{"compound": "ordered In0.25Ga0.75Sb0.25As0.75", "space_group": "Pm", "method": "PBEsol", "shear modulus (Hill average) [GPa]": 31.11, "Young's modulus (Hill average) [GPa]": 79.24, "Poisson's ratio (Hill average)": 0.274, "Vickers hardness (empirical estimate) [GPa]": 4.698, "longitudinal speed of sound in a polycrystal [km/s]": 4.272, "transverse speed of sound in a polycrystal [km/s]": 2.385}
{"compound": "MgSc3FeCo", "space_group": "I4/mmm", "method": "r2SCAN", "formation energy [eV/atom]": -0.1}
{"compound": "BaSr2NiO4", "space_group": "C2/c", "system": "pressure: 5 GPa", "method": "rigid-ion Morse (force field)", "remark": "without LO-TO splitting", "highest zone-center phonon [cm-1]": 699}
{"compound": "ZrNi2Hg3", "space_group": "P6/mmm", "method": "r2SCAN", "density [g/cm³]": 12.22, "mean distance to the nearest neighbour [Å]": 2.721, "lattice constant a [Å]": 5.511, "lattice constant c [Å]": 4.185, "mean distance from the Hg site to its 8 nearest neighbours [Å]": 2.692}
{"compound": "CdZnSeTe", "space_group": "I212121", "system": "at 4 GPa", "method": "PBEsol", "lowest optical phonon at the zone centre (negative if imaginary) [cm⁻¹]": 32.99}
{"compound": "Cu2CdSnTe2S2", "space_group": "Fmm2", "method": "HSE06", "theoretical band gap [eV]": 0.6}
{"compound": "BaCaSiS4", "space_group": "P2_1/m", "method": "AM05", "hole mass (harmonic mean over directions) [m_e]": 0.962}
{"compound": "Zn2PBr", "space_group": "P-4m2", "method": "PBEsol", "electron effective mass [m_e]": 0.34}
{"compound": "ordered CdS0.25Se0.5Te0.25", "space_group": "Amm2", "method": "PBEsol", "remark": "doubtful: the gap is so narrow that the bands may be crossed or inverted", "theoretical band gap [eV]": 0.1}
{"compound": "ordered In0.75Ga0.25N", "space_group": "I-42m", "method": "r2SCAN", "lowest optical phonon at the zone centre (negative if imaginary) [cm⁻¹]": 129.5, "mean lattice thermal conductivity at 300 K [W/(m K)]": 62.11, "lattice thermal conductivity across the c axis at 300 K [W/(m K)]": 63.51, "lattice thermal conductivity along the c axis at 300 K [W/(m K)]": 59.31, "mean lattice thermal conductivity at 300 K with a single isotope of each element [W/(m K)]": 63.22}
{"compound": "Ba2CaZn3O3S3", "space_group": "R3", "system": "(0001) biaxial strain, ε = -1.5%", "method": "MACE-MPA-0 (machine-learned potential)", "energy relative to the unstrained cell [meV/atom]": 3.185, "mean in-plane stress, positive in tension [GPa]": -1.678}
{"compound": "SrPtZn2", "space_group": "R3m", "method": "r2SCAN", "density of states within about 0.2 eV of the Fermi level [states/eV per atom]": 0.455, "mean Fermi velocity [10⁵ m/s]": 6.297, "Drude plasma energy (mean over directions) [eV]": 5.329, "Drude plasma energy (in the basal plane) [eV]": 6.113, "resistivity times mean free path, ρλ (mean over directions) [10⁻¹⁶ Ω m²]": 13.85, "resistivity times mean free path, ρλ (in the basal plane) [10⁻¹⁶ Ω m²]": 11.20}
{"compound": "ScSb2SeS3Br", "space_group": "Cm", "method": "PBEsol", "static dielectric constant": 41}
{"compound": "3R-WS2", "space_group": "R3m", "system": "at 1.5 GPa", "method": "rev-vdW-DF2", "volume [Å³/atom]": 17, "experiment": "WS2 (R3m) at ambient pressure: volume 17.74 Å³/atom (diffraction)"}
{"compound": "Cu8SeO3", "space_group": "F-43m", "method": "MACE-MPA-0+D3(BJ) (machine-learned potential)", "volume [Å³/atom]": 15}
{"compound": "ScInAl2N4", "space_group": "P-4m2", "system": "at 10 GPa", "method": "HSE06", "theoretical smallest direct gap [eV]": 3.490}
{"compound": "CaCuRuGe2", "space_group": "I-4m2", "method": "LDA", "volume [Å³/atom]": 17}
{"compound": "Cs2NaAsCl6", "space_group": "Fm-3m", "method": "LDA", "highest zone-centre vibration of the computed cell [cm⁻¹]": 291.3}
{"compound": "zinc metavanadate (ZnV2O6)", "space_group": "C2", "system": "(100) biaxial strain, ε = -1.5%", "method": "PBEsol+DMFT", "largest lasting moment of a d shell in the paramagnet [μB]": 0.028, "largest instantaneous moment of a d shell [μB]": 1.466}
{"compound": "Si2S3O", "space_group": "C2", "system": "(010) biaxial strain, ε = +1%", "method": "HSE06", "theoretical band gap [eV]": 4.5}
{"compound": "YInSi2O7", "space_group": "C2", "method": "HSE06", "formation energy [eV/atom]": -2.9}
{"compound": "monoclinic silicon arsenide", "system": "pressure: 3 GPa", "method": "LDA", "volume [Å³/atom]": 20}
{"compound": "ordered Ga0.5Al0.5N", "space_group": "I-42d", "system": "(001) biaxial strain, ε = -0.75%", "method": "PET-OMat-S (machine-learned potential)", "volume [Å³/atom]": 11}
{"compound": "pyrite-type SiN2", "system": "under uniaxial strain of +0.5% in the [110] direction", "method": "r2SCAN+D3(BJ)", "lowest optical phonon at the zone centre (negative if imaginary) [cm⁻¹]": 419.1, "mean electronic relative permittivity": 5.190, "long-wavelength refractive index (mean over directions)": 2.278}